Cd1 Pb3 Se2 Te2 (R3m); LDA (remark: doubtful: it includes the strain energy of another functional's geometry); ΔEf -0.41 eV atom⁻¹
WC-type MoP; LDA; volume 14.0 Å³/atom [measured: volume = 14.35 Å³/atom (diffraction)]
MnVCo6Ga4 (C2/m); PBEsol+DMFT; largest long-lived d-shell local moment in the paramagnetic state 3.294 μB; maximum equal-time d-shell moment 3.501 μB
LaLu3N2Se2F2 (Cm), -1% biaxial strain in the (010) plane; DD-r2SCANH+SOC; calculated minimum direct energy gap 3.365 eV
Cs1 F2 K1 (R-3m); r2SCAN; volume 22.7 Å³/atom
As1 B5 N3 P1 (Imm2); PBEsol (remark: doubtful: the gap is so narrow that the bands may be inverted); me* 0.26 mₑ
Al2 Ga1 In1 N4 (P-42m), -1% biaxial strain in the (001) plane; HSE06; calculated minimum direct energy gap 3.164 eV
Ag1 Ba1 Ge2 Mg1 (I-4m2); PET-OMAD-S (machine-learned potential); lowest zone-center optical phonon frequency (negative if imaginary) 58.01 cm-1